DFT results

Crystal; Space group; observed; Theory; Mean atomic volume [Å³/atom]
potassium iron oxide (KFeO2); Pbca; volume = 15.55 Å³/atom (diffraction); r2SCAN+U; 15.6
intermetallic CoCu14In; Amm2; -; r²SCAN; 12.0
intermetallic Ti2Rh2Sn; P4/mbm; -; r²SCAN; 16.3
CrAu6Zn; P4/mmm; -; r²SCAN; 16.9